DFT results

rhombohedral Ni3Au3Sn2 in #166 / r2SCAN+rVV10 / density of states within about 0.2 eV of the Fermi level 0.448 states/eV per atom
tetragonal MgLu2O4 in #139 / TASK / hole mass (harmonic mean over directions) 1.468 m_e
trigonal InGaAlSb3 in #156 / r2SCAN / volume 31.1 Å³ per atom
trigonal ordered Si0.5Ge2.5C in #156 / optB88-vdW / density of states within about 0.2 eV of the Fermi level 0.287 states/eV per atom
orthorhombic Cs2PbZnBr6 in #25, under an applied pressure of 2 GPa / LDA / volume 31.4 Å³ per atom
rhombohedral ordered Si3.5Ge0.5C3 in #160, under an applied pressure of 6 GPa / GFN1-xTB (tight binding) / volume 12.4 Å³ per atom
rhombohedral ErTaC2 in #166 / PBEsol / formation energy -0.53 eV per atom
Sn2ZnS2Se in P3m1 / PBE / density 3.893 g/cm³ / mean distance to the nearest neighbour 2.559 Å / lattice constant a 3.879 Å / lattice constant c 14.60 Å / mean distance from the Sn site to its 4 nearest neighbours 2.995 Å
orthorhombic Li3VO4 in #31, (001) plane strained biaxially by +1.5% / PBEsol / lowest optical phonon at the zone centre (negative if imaginary) 140.8 cm⁻¹ / mean electronic relative permittivity 3.237 / long-wavelength refractive index (mean over directions) 1.799
ReTe2 in Pa-3, -0.8% biaxial strain in the (110) plane / CHGNet 0.3.0 (machine-learned potential) / volume 23.4 Å³ per atom
MnFe2Ni2 in P4/mmm, -1.5% uniaxial strain along [001] / PET-OMat-S (machine-learned potential) / volume 11.2 Å³ per atom
tetragonal LuHf2TaO8 in #82 / MACE-MPA-0 (machine-learned potential) / elastic constant C11 361.2 GPa / elastic constant C12 107.9 GPa / elastic constant C13 86.00 GPa / elastic constant C33 310.3 GPa / elastic constant C44 21.91 GPa
tetragonal La3Ti2N3O4 in #119, uniaxial [110] strain of +2% / LAK / hole mass (harmonic mean over directions) 0.621 m_e
rhombohedral CuSbTe2 in #166 / PET-OMat-S (machine-learned potential) / formation energy -0.02 eV per atom
rhombohedral PbSiGe2 in #160, ε_biax = -3% in the (11-20) plane, all other strains zero / PBE (remark: doubtful: the k-mesh, or the interpolation on it, may be too coarse) / density of states within about 0.2 eV of the Fermi level 0.134 states/eV per atom
rhombohedral InAlO3 in #161 / HSE06@PBE / computed band gap 3.81 eV
TaNbS5 in I4mm / SevenNet-l3i5 (machine-learned potential) (remark: doubtful: it relaxed to a cell whose proportions differ from the given one's by over 8%) / volume 35.2 Å³ per atom
FeCl3 in Pm-3m, at 4 GPa / SevenNet-0 (machine-learned potential) / volume 21.3 Å³ per atom; vs experimental value: FeCl3 (R-3) at ambient pressure: volume = 23.04 Å³/atom (diffraction)
hexagonal ordered Rb0.5Na1.5O in #191 / r2SCAN+D3(BJ) / computed smallest direct gap 0.279 eV
β-LiAl, (001) plane strained biaxially by +1.5% / revPBE / lowest optical phonon at the zone centre (negative if imaginary) 260.0 cm⁻¹
monoclinic WMo2S6 in #8, uniaxial [010] strain of -0.75% / GFN1-xTB (tight binding) (remark: doubtful: it relaxed to a cell whose proportions differ from the given one's by over 8%) / computed band gap 1.34 eV
trigonal ordered ZnSe0.5Te0.5 in #156, under an applied pressure of 6 GPa / PW91 / lowest optical phonon at the zone centre (negative if imaginary) 31.35 cm⁻¹
trigonal ordered Sn0.2Si0.8C in #156, +1.12% shear, axes [1-100] and [11-20] / PBE / hole mass (harmonic mean over directions) 0.639 m_e / energy relative to the unstrained cell 0.727 meV/atom / shear stress 1.788 GPa
tetragonal Zn2HgSeTe2 in #119 / PET-OMAD-S (machine-learned potential) / shear modulus (Hill average) 20.01 GPa / Young's modulus (Hill average) 52.96 GPa / elastic constant C11 80.73 GPa / elastic constant C12 26.48 GPa / elastic constant C13 41.88 GPa / elastic constant C33 67.14 GPa
ZrS2 in Pca21, -0.75% uniaxial strain along [100] / PET-OMAD-S (machine-learned potential) / energy relative to the unstrained cell 0.469 meV/atom / uniaxial stress, positive in tension -1.017 GPa
trigonal In5ScN6 in #157 / GFN1-xTB (tight binding) / shear modulus (Hill average) 27.21 GPa / Young's modulus (Hill average) 73.33 GPa / elastic constant C11 133.2 GPa / elastic constant C12 69.39 GPa / elastic constant C13 48.31 GPa / elastic constant C33 125.2 GPa
α-cristobalite-like CO2 in P41212, -3.6% biaxial strain in the (001) plane / PBEsol / lowest optical phonon at the zone centre (negative if imaginary) 187.0 cm⁻¹ / mean electronic relative permittivity 3.347 / long-wavelength refractive index (mean over directions) 1.829; vs experimental value: unstrained CO2 (cubic): refractive index = 1.4 (at 589 nm, solid CO2)
trigonal ZrSi3C2Ge2 in #156 / rVV10 / volume 15.6 Å³ per atom
Sr2ScTaO6 in R-3 / SevenNet-l3i5 (machine-learned potential) / formation energy -3.21 eV per atom
rhombohedral ordered CdS0.5Se0.5 in #160, ε_biax = +3% in the (0001) plane, all other strains zero / PBEsol / energy relative to the unstrained cell 17.07 meV/atom / mean in-plane stress, positive in tension 3.435 GPa
tetragonal Ca3F2Br4 in #139 / PBE / computed band gap 4.05 eV
ε-FeSi-type NiSi / LDA (remark: doubtful: it includes the strain energy of another functional's geometry) / formation energy -0.49 eV per atom; vs experimental value: NiSi (Pnma): formation enthalpy = -89.9 kJ/mol, or -0.466 eV/atom (298 K)